Computed values

BiCaTe3 [C2/m] | r2SCAN meta-GGA (remark: without LO-TO splitting) | maximum zone-center phonon frequency (no LO-TO splitting) 164 cm⁻¹
AlMn2Si [P4/mmm] | r2SCAN meta-GGA (remark: doubtful: the cells may be in different spin or electronic states, so their differences needn't come from the stated change; without LO-TO splitting) | maximum zone-center phonon frequency (no LO-TO splitting) 356 cm⁻¹
Al2AsSb [Pmn21], at 1.5 GPa | DFT (PBEsol) (remark: without LO-TO splitting) | maximum zone-center phonon frequency (no LO-TO splitting) 362 cm⁻¹
zirconium monosulfide (ZrS) [I41md] | DFT (PBEsol) (remark: without LO-TO splitting) | maximum zone-center phonon frequency (no LO-TO splitting) 342 cm⁻¹
HfS10Ti4 [C2/m], +0.8% biaxial strain in the (001) plane | rVV10 (remark: without LO-TO splitting) | maximum zone-center phonon frequency (no LO-TO splitting) 347 cm⁻¹
Al5PSb4 [I-4], -1.2% biaxial strain in the (001) plane | DFT (PBEsol) (remark: without LO-TO splitting) | maximum zone-center phonon frequency (no LO-TO splitting) 398 cm⁻¹
CuPt2W [P4/mmm], +0.75% biaxial strain in the (100) plane | EAM (force field) (remark: without LO-TO splitting) | maximum zone-center phonon frequency (no LO-TO splitting) 197 cm⁻¹
YNi4Sn [Cmmm], on the lattice of YNi4Ge | MACE-MPA-0 (machine-learned potential) (remark: without LO-TO splitting) | maximum zone-center phonon frequency (no LO-TO splitting) 370 cm⁻¹
CaMn2P2 [P-3m1], +1.5% uniaxial strain along [0001] | HSE06 hybrid DFT (remark: doubtful; without LO-TO splitting) | maximum zone-center phonon frequency (no LO-TO splitting) 274 cm⁻¹
CdCu3O6Zn2 [P3m1] | DFT (PBEsol) (remark: doubtful; without LO-TO splitting) | maximum zone-center phonon frequency (no LO-TO splitting) 571 cm⁻¹
Gd2S3-type Y2O3 [Pnma] | DFT (PBEsol) (remark: without LO-TO splitting) | maximum zone-center phonon frequency (no LO-TO splitting) 587 cm⁻¹; vs experiment: Y2O3 (Ia-3): highest zone-centre phonon = 592 cm⁻¹ (powder, Raman)
CLu3Mg [Pm-3m] | r2SCAN meta-GGA (remark: without LO-TO splitting) | maximum zone-center phonon frequency (no LO-TO splitting) 310 cm⁻¹
SiZr2TiO8 [Cmm2] | DFT (PBEsol) (remark: without LO-TO splitting) | maximum zone-center phonon frequency (no LO-TO splitting) 811 cm⁻¹
MgRh5 [P-62m], -1% biaxial strain in the (0001) plane | MACE-MPA-0 (machine-learned potential) (remark: without LO-TO splitting) | maximum zone-center phonon frequency (no LO-TO splitting) 295 cm⁻¹
Cu3MgPd2 [P4/mmm], on the lattice of Pd2AgCu3 | DFT (PBEsol) (remark: without LO-TO splitting) | maximum zone-center phonon frequency (no LO-TO splitting) 285 cm⁻¹
Ag2CuPSe4 [I-4] | DFT (PBEsol) (remark: without LO-TO splitting) | maximum zone-center phonon frequency (no LO-TO splitting) 357 cm⁻¹
HfSi2TaW2 [Fmm2] | PET-OMat-S (machine-learned potential) (remark: without LO-TO splitting) | maximum zone-center phonon frequency (no LO-TO splitting) 443 cm⁻¹
Al2In2N7Sc3 [R-3m] | DFT (PBEsol) (remark: without LO-TO splitting) | maximum zone-center phonon frequency (no LO-TO splitting) 689 cm⁻¹
Al3GaN4 [R-3m], +0.75% uniaxial strain along [1-100] | r2SCAN meta-GGA (remark: without LO-TO splitting) | maximum zone-center phonon frequency (no LO-TO splitting) 833 cm⁻¹
PdV5 [Cmmm], -0.75% uniaxial strain along [001] | HSE06 hybrid DFT (remark: without LO-TO splitting) | maximum zone-center phonon frequency (no LO-TO splitting) 306 cm⁻¹
HfW [Fd-3m] | r2SCAN meta-GGA (remark: without LO-TO splitting) | maximum zone-center phonon frequency (no LO-TO splitting) 165 cm⁻¹
AsISr2 [R-3m], -1.5% uniaxial strain along [1-100] | r2SCAN meta-GGA (remark: without LO-TO splitting) | maximum zone-center phonon frequency (no LO-TO splitting) 158 cm⁻¹
iridarsenite (iridium diarsenide) | DFT (PBEsol) (remark: without LO-TO splitting) | maximum zone-center phonon frequency (no LO-TO splitting) 318 cm⁻¹
CdLiNaO2 [C2/m], +2.25% biaxial strain in the (001) plane, other dimensions held | HSE06 hybrid DFT (remark: without LO-TO splitting) | maximum zone-center phonon frequency (no LO-TO splitting) 544 cm⁻¹
CaPdAs2O6 [R3] | MACE-MPA-0 (machine-learned potential) (remark: without LO-TO splitting) | maximum zone-center phonon frequency (no LO-TO splitting) 742 cm⁻¹
Cl4H2NaRb [I422] | SevenNet-0 (machine-learned potential) (remark: without LO-TO splitting) | maximum zone-center phonon frequency (no LO-TO splitting) 821 cm⁻¹
Ge3NiPd2Ti3 [Amm2], +1.5% uniaxial strain along [100] | DFT (PBEsol) (remark: without LO-TO splitting) | maximum zone-center phonon frequency (no LO-TO splitting) 284 cm⁻¹
C2SSbZr4 [P-6m2] | SevenNet-0 (machine-learned potential) (remark: without LO-TO splitting) | maximum zone-center phonon frequency (no LO-TO splitting) 403 cm⁻¹
Al4CuTi [Amm2] | DFT (PBEsol) (remark: without LO-TO splitting) | maximum zone-center phonon frequency (no LO-TO splitting) 359 cm⁻¹
Ge4Pb3Sn5 [P3m1] | DFT (PBEsol) (remark: without LO-TO splitting) | maximum zone-center phonon frequency (no LO-TO splitting) 231 cm⁻¹
CuGaNiSr [R3m] | HSE06 hybrid DFT (remark: without LO-TO splitting) | maximum zone-center phonon frequency (no LO-TO splitting) 226 cm⁻¹
GaInO3 [Pcca] | r2SCAN+D3(BJ)-ATM (remark: without LO-TO splitting) | maximum zone-center phonon frequency (no LO-TO splitting) 829 cm⁻¹